We ran HSE06+D3(BJ) on triclinic C32H22CuN8O4S4 (P1) and found that its calculated electronic band gap is 1.55 eV.

When SrCu2NiF8 (P2/m) is calculated with HSE06 (remark: not the ground state; doubtful), the calculated electronic band gap is 3.57 eV.

When Hf2GaN (R-3m) is calculated with vdW-DF3-opt1, the calculated electronic band gap is 0.00 eV.

When cubic cesium tin fluoride Cs2SnF6 (Fm-3m) is calculated with LDA, the calculated electronic band gap is 5.69 eV.

When trigonal V2MoSe4Te2 (P3m1) is calculated with HSE06, the calculated electronic band gap is 0.00 eV.

We ran r²SCAN on orthorhombic SiBi3O7 (C2221) and found that its calculated electronic band gap is 0.00 eV.

Experimentally, unstrained PtSn4 (orthorhombic PtSn4 type, Ccce) has a band gap of 0 eV (metallic, no gap). We ran HSE12s on orthorhombic intermetallic PtSn4 (Ccce) (sheared by +1.5% between the [010] and [001] axes) and found that its calculated electronic band gap is 0.00 eV.

We ran DD-RSH-CAM on B5P2AsSb2 (P1) (P1 order with 56% unlike pairs) and found that its calculated electronic band gap is 1.54 eV.

When trigonal bismuth selenide Bi2Se (P-3m1) is calculated with HSE06+D3(BJ), the calculated electronic band gap is 0.00 eV.

When Cs2SrSnGeTe4 (Cm) is calculated with HSE06, the calculated electronic band gap is 1.19 eV.

We ran LDA on rhombohedral Mg2ZrSiO6 (R3) and found that its calculated electronic band gap is 4.48 eV.

We ran WC on hexagonal intermetallic LaCuPb (P63mc) ((10-10)-plane biaxial strain: +1.5%) and found that its calculated electronic band gap is 0.00 eV.

We ran HSE06 on orthorhombic intermetallic Mg3HfTi2Pd6 (Cmmm) and found that its calculated electronic band gap is 0.00 eV.

When tetragonal intermetallic Y2CuZn4Ga3 (P-4m2) is calculated with PBEsol+SOC, the calculated electronic band gap is 0.00 eV.

We ran r²SCAN on monoclinic InGeBi (Cm) and found that its calculated electronic band gap is 0.00 eV.

When orthorhombic intermetallic Ni2In (Cmcm) (+1.5% strain applied along the [100] axis) is calculated with MS2, the calculated electronic band gap is 0.00 eV.

We ran r²SCAN on tetragonal intermetallic NiPt6In (P4/mmm) and found that its calculated electronic band gap is 0.00 eV.

When monoclinic tungsten molybdenum chromium carbide WMoCr2C2 (Pm) is calculated with HSE06, the calculated electronic band gap is 0.00 eV.

When orthorhombic silver telluride Ag2Te3 (Fdd2) (sheared by +1.8% between the [001] and [100] axes) is calculated with HSE06, the calculated electronic band gap is 0.49 eV.

We ran HSE06 on monoclinic intermetallic CoMnNi4 (Pm) and found that its calculated electronic band gap is 0.00 eV.

We ran HSE06 on orthorhombic aluminum titanium oxide Al2TiO5 (Pnnm) and found that its calculated electronic band gap is 5.64 eV.

When AgAsF4 (P4/mmm) is calculated with HSE06, the calculated electronic band gap is 3.32 eV.

When tetragonal intermetallic MnCu2Ga (P4/mmm) is calculated with mTASK, the calculated electronic band gap is 0.00 eV.

When hexagonal intermetallic BaCo3Ni2 (P6/mmm) is calculated with HSE06 (remark: doubtful: the cell isn't fully relaxed), the calculated electronic band gap is 0.00 eV.

We ran LDA (VWN) on AuAgCu2In (R3m) and found that its calculated electronic band gap is 0.00 eV.

When monoclinic strontium iridium indium oxide Sr2IrInO6 (C2/m) is calculated with optB88-vdW, the calculated electronic band gap is 0.00 eV.

When triclinic AlBrI2 (P-1) (at 4 GPa) is calculated with SCAN0, the calculated electronic band gap is 4.41 eV.

We ran HSE12s on Ti2NbAl (P4/mmm) (on the lattice of Ti2MoAl) and found that its calculated electronic band gap is 0.00 eV.

Experiment gives La2Hf2O7 (amorphous) an optical gap of 5.43 eV (film, indirect, annealed at 850 C, transmittance Tauc plot). When monoclinic lanthanum hafnium oxide La2Hf2O7 (P21) (using the La2Ti2O7 cell parameters) is calculated with DD-RSH-CAM+SOC, the calculated electronic band gap is 6.78 eV.

When triclinic C10H2F4O2S (P-1) (at 4 GPa) is calculated with DD-RSH-CAM, the calculated electronic band gap is 5.74 eV.

We ran HSE06 on Bi3SbS3 (P21/m) (-2% biaxial strain in the (100) plane) and found that its calculated electronic band gap is 0.90 eV.

When monoclinic sodium manganese bismuth oxide Na3Mn2BiO6 (C2) ((001)-plane biaxial strain: +2.25%) is calculated with WC, the calculated electronic band gap is 0.97 eV.